Calculated properties

PET-MAD-S 1.6 (machine-learned potential) predicts that ordered In<sub>0.5</sub>Ga<sub>0.5</sub>P [P3m1] (P3m1-ordered, unlike-pair fraction 38%) has a volume of 23.0 Å³/atom.
Measurements on VN (Fm-3m) find a volume of 8.77 Å³/atom (diffraction). GFN1-xTB (tight binding) gives VN [Fm-3m] a volume of 8.3 Å³/atom.
Stillinger-Weber (force field) gives ordered ZnS<sub>0.5</sub>Se<sub>0.5</sub> [P3m1] ((0001) biaxial strain, ε = -1.6%) a volume of 20.9 Å³/atom.
GGA-PBE predicts that Sr<sub>3</sub>TiRu<sub>2</sub>O<sub>9</sub> [Cmmm] has a volume of 12.4 Å³/atom.
rev-vdW-DF2 predicts that Pb2SSe [P4/nmm] has a volume of 27.9 Å³/atom.
GFN1-xTB (tight binding) predicts that TiSi3C4 [P3m1] has a volume of 11.3 Å³/atom.
GFN1-xTB (tight binding) predicts that In<sub>4</sub>PN<sub>3</sub> [P-43m] has a volume of 19.6 Å³/atom.
GGA-PBEsol predicts that Nb<sub>3</sub>WNi<sub>4</sub>Si<sub>4</sub> [Pm] ((001) biaxial strain, ε = -0.8%) has a volume of 12.9 Å³/atom.
MACE-MPA-0 (machine-learned potential) predicts that ZrNiGe2 [Pmn21] (+2% biaxial strain in the (010) plane) has a volume of 16.6 Å³/atom.
SevenNet-0 (machine-learned potential) gives Sr<sub>2</sub>ZrSnO<sub>6</sub> [Fm-3m] a volume of 14.3 Å³/atom.
PET-OMAD-S (machine-learned potential) gives ordered Ta<sub>1.5</sub>Nb<sub>0.5</sub>O<sub>5</sub> [Pmm2] ((100) biaxial strain, ε = +1%) a volume of 12.6 Å³/atom.
PET-OMat-S (machine-learned potential) predicts that AlTiBi₂O₆ [R3] has a volume of 12.2 Å³/atom.
PET-MAD-S 1.6 (machine-learned potential) predicts that ordered W<sub>0.5</sub>Mo<sub>0.5</sub>Si<sub>2</sub> [C2/m] ((001) biaxial strain, ε = -1.5%) has a volume of 13.0 Å³/atom.
GGA-PBEsol gives NbWCo<sub>4</sub> [F-43m] a volume of 11.9 Å³/atom.
rVV10 predicts that ReMo<sub>3</sub>O<sub>12</sub> [Pm] has a volume of 12.7 Å³/atom.
As measured, Ba2SnO4 (I4/mmm) has a volume of 16.17 Å³/atom (diffraction). CHGNet 0.3.0+D3(BJ) (machine-learned potential) predicts that K2NiF4-type Ba<sub>2</sub>SnO<sub>4</sub> has a volume of 16.7 Å³/atom.